Calculated properties

WCu4 [R-3m] by hybrid DFT (HSE06) -> density of states within about 0.2 eV of the Fermi energy 0.341 states/eV per atom
Ba2FePbS6 [#123] by DFT (PBEsol) -> density of states within about 0.2 eV of the Fermi energy 0.667 states/eV per atom, spin polarization P close to the Fermi level -22.48 %, largest local magnetic moment (spin contribution) 2.748 Bohr magnetons
CoNi [#12] by DFT (r2SCAN) -> density of states within about 0.2 eV of the Fermi energy 0.855 states/eV per atom, average band velocity magnitude at E_F 3.363 10⁵ m/s, spin polarization P close to the Fermi level -69.88 %, largest local magnetic moment (spin contribution) 1.967 Bohr magnetons, total energy with respect to the P4/nmm structure 5.59 meV per atom [expt.: CoNi (Fm-3m): ordered moment = 1.8 μB (for Co, neutron diffraction)]
HgO [#221] by optPBE-vdW -> density of states within about 0.2 eV of the Fermi energy 0.577 states/eV per atom, average band velocity magnitude at E_F 1.610 10⁵ m/s
Sn7C [#25] by hybrid DFT (HSE06) -> density of states within about 0.2 eV of the Fermi energy 0.080 states/eV per atom
HfZrTaS6 [#156], under an applied pressure of 1 GPa by r²SCAN+D3(BJ) -> density of states within about 0.2 eV of the Fermi energy 0.283 states/eV per atom
TiSnTaS6 [R3], +1.6% biaxial strain in the (0001) plane, other dimensions held by DFT (r2SCAN) -> density of states within about 0.2 eV of the Fermi energy 0.204 states/eV per atom
Co2PtAl3 [#156] by DFT (PBEsol) -> density of states within about 0.2 eV of the Fermi energy 0.787 states/eV per atom, spin polarization P close to the Fermi level -45.97 %, largest local magnetic moment (spin contribution) 1.810 Bohr magnetons, E_MAE (easy axis > 0) 0.050 meV per atom, uniaxial magnetocrystalline anisotropy constant K_u (positive for easy axis) 0.591 MJ/m³, element-resolved orbital moment for the most magnetic element 0.094 Bohr magnetons
Ni3Fe [Pmmn], -3% biaxial strain in the (001) plane by GAM -> density of states within about 0.2 eV of the Fermi energy 0.788 states/eV per atom, spin polarization P close to the Fermi level -62.73 %, largest local magnetic moment (spin contribution) 2.913 Bohr magnetons [expt.: unstrained Ni3Fe (Pm-3m): ordered moment = 2.97 μB (for Fe, neutron diffraction)]
Pt3Ni3Cd2 [#47], non-spin-polarized by DFT (PBEsol) -> density of states within about 0.2 eV of the Fermi energy 1.266 states/eV per atom, total energy relative to the FM-initialised calculation 18.44 meV per Ni atom
W4Ru2CoCu [#38], +2% strain along [001], no Poisson relaxation by DFT (PBEsol) -> density of states within about 0.2 eV of the Fermi energy 0.743 states/eV per atom, uniaxial stress (tension positive) 8.139 GPa
YAgSn [#186] by rSCAN -> density of states within about 0.2 eV of the Fermi energy 0.145 states/eV per atom
Ti2CoPtSi2 [#160] by DFT (r2SCAN) -> density of states within about 0.2 eV of the Fermi energy 0.567 states/eV per atom, Voigt–Reuss–Hill shear modulus 36.31 GPa, polycrystalline Young's modulus (Hill) 101.3 GPa, elastic stiffness coefficient c11 233.4 GPa, elastic stiffness coefficient c12 131.7 GPa, elastic stiffness coefficient c13 122.6 GPa
Fe4Co3 [#139], under an applied pressure of 12 GPa by DFT (PBEsol) -> density of states within about 0.2 eV of the Fermi energy 0.785 states/eV per atom, spin polarization P close to the Fermi level -56.35 %, largest local magnetic moment (spin contribution) 2.616 Bohr magnetons
Co2Mg3 [P-3m1], on the lattice of Co2In3 by DFT (PBEsol) -> density of states within about 0.2 eV of the Fermi energy 1.287 states/eV per atom, spin polarization P close to the Fermi level -62.21 %, elastic stiffness coefficient c11 17.49 GPa, elastic stiffness coefficient c12 142.2 GPa, elastic stiffness coefficient c13 29.04 GPa, elastic stiffness coefficient c33 87.42 GPa
Cu3Se2 [R32], at 12 GPa by hybrid DFT (HSE06) -> density of states within about 0.2 eV of the Fermi energy 0.440 states/eV per atom